{"compound": "Ag2In2STeSe2", "space_group": "C2", "method": "PET-OMat-S (machine-learned potential)", "VRH shear modulus G [GPa]": 14.41, "E_VRH [GPa]": 38.82, "highest Γ-point phonon frequency of the simulation cell [cm-1]": 272.4, "enthalpy of mixing ΔH_mix from the C2 end members Ag2In2STe3 and Ag2In2SSe3 [meV per atom]": 3.375, "Poisson's ratio from the Hill-averaged bulk and shear moduli": 0.347, "aggregate compressional wave velocity VP [km/s]": 3.377}
{"compound": "TaZr7C4N4", "space_group": "#6", "system": "Zr-site Hf (site 5 of 7), doped with 7.14% hafnium", "method": "HSE", "N(E) within ~0.4 eV of EF [states/eV per atom]": 0.235}
{"compound": "B2 CuPd", "method": "GGA-PBEsol", "volume per atom [Å3/atom]": 13.0, "measured": "volume = 13.34 Å³/atom (diffraction)"}
{"compound": "C54 TiGe2", "space_group": "Fddd", "system": "(010) surface, 8.5 Å film", "method": "GGA-PBEsol", "E_vac − EF [eV]": 4.49}
{"compound": "ordered K0.4Li0.6Br", "space_group": "#12", "system": "(010) surface, film thickness 6.3 Å", "method": "MACE-MPA-0 (machine-learned potential)", "surface energy γ [J m⁻²]": 0.21}
{"compound": "SnCu2SSe2", "space_group": "#36", "system": "(110) surface, film thickness 17.6 Å", "method": "r2SCAN+D3(BJ)-ATM", "calculated lowest direct bandgap [eV]": 0.329}
{"compound": "TiCrAs", "space_group": "P-62m", "system": "neutral As-on-Ti antisite, 27-atom cell", "method": "GGA-PBEsol", "N(E) within ~0.4 eV of EF [states/eV per atom]": 0.750, "spin polarisation of the electronic states near the Fermi level [%]": -5.30, "net spin magnetisation per cell [μ_B]": 1.032, "largest single-site spin moment (m_max) [μ_B]": 0.601}
{"compound": "Rb3AuI2", "space_group": "I4/mmm", "system": "(100) surface, 5.1 Å film", "method": "HSE", "electron affinity (EA) [eV]": 1.60}
{"compound": "Ni6Sc2B", "space_group": "#225", "system": "(111) surface, film thickness 8.6 Å", "method": "LDA", "N(E) within ~0.2 eV of EF [states/eV per atom]": 0.377}
{"compound": "Na2CdMnCl6", "space_group": "R3", "system": "neutral Mn interstitial, 30-atom cell", "method": "HSE", "calculated largest spacing between adjacent energy levels near the Fermi level [eV]": 1.663, "calculated energy gap between occupied and unoccupied states [eV]": 1.663, "net spin magnetisation per cell [μ_B]": 20, "largest single-site spin moment (m_max) [μ_B]": 4.575}
{"compound": "A15 AlMo3", "system": "Mo-site Li, site fraction 1/24", "method": "mBEEF", "N(E) within ~0.4 eV of EF [states/eV per atom]": 0.514}
{"compound": "ordered Cd0.75Hg0.25Se", "space_group": "#26", "system": "(110) surface, film thickness 11.3 Å", "method": "HSE", "calculated energy band gap [eV]": 1.89}
{"compound": "NiCoHf2Si2", "space_group": "#160", "method": "r²SCAN", "N(E) within ~0.4 eV of EF [states/eV per atom]": 0.762, "spin polarisation of the electronic states near the Fermi level [%]": -33.59, "largest single-site spin moment (m_max) [μ_B]": 0.653}
{"compound": "ordered PbSe0.6Te0.4", "space_group": "#71", "system": "neutral Pb-on-Se antisite (site 1 of 2), 30-atom simulation cell", "method": "HSE", "calculated energy gap between occupied and unoccupied states [eV]": 0.000}
{"compound": "In3Te4", "space_group": "#215", "method": "WC", "N(E) within ~0.4 eV of EF [states/eV per atom]": 0.530}
{"compound": "beta-W-type InNb3", "system": "In-site vanadium, doped with 25% vanadium", "method": "rev-vdW-DF2", "N(E) within ~0.4 eV of EF [states/eV per atom]": 1.084}
{"compound": "Ga3InSe3S", "space_group": "#6", "method": "HSE06+D3", "volume per atom [Å3/atom]": 25.5}
{"compound": "BiAlCd2O6", "space_group": "#146", "system": "neutral vacant Bi site, 40-atom simulation cell", "method": "GGA-PBEsol", "net spin magnetisation per cell [μ_B]": 5, "largest single-site spin moment (m_max) [μ_B]": 0.568}
{"compound": "NiTiSi4", "space_group": "#12", "method": "LDA", "N(E) within ~0.4 eV of EF [states/eV per atom]": 0.361}
{"compound": "InIrO4", "space_group": "#13", "method": "GGA-PBEsol", "elastic-constant Debye temperature TD [K]": 405.4}
{"compound": "Sc8Se3S4", "space_group": "#12", "system": "S-site P (site 3 of 3), site fraction 1/8", "method": "LDA", "N(E) within ~0.4 eV of EF [states/eV per atom]": 0.532}
{"compound": "hexagonal perovskite Ta4Ba5O15", "system": "Ta-site Zr (3-fold site), site fraction 1/4", "method": "r2SCAN+D3(BJ)-ATM", "net spin magnetisation per cell [μ_B]": 1, "largest single-site spin moment (m_max) [μ_B]": 0.305}
{"compound": "ScLa2Mg5", "space_group": "#139", "system": "(100) surface, film thickness 12.5 Å", "method": "GGA-PBEsol", "remark": "doubtful: the cell's symmetry or starting geometry may have kept it from a lower structure", "E_vac − EF [eV]": 3.52}
{"compound": "MnFrBr3", "space_group": "#194", "system": "neutral vacant Fr site, 30-atom simulation cell", "method": "GGA-PBEsol", "remark": "not the ground state", "calculated largest spacing between adjacent energy levels near the Fermi level [eV]": 0.728, "calculated energy gap between occupied and unoccupied states [eV]": 0.000}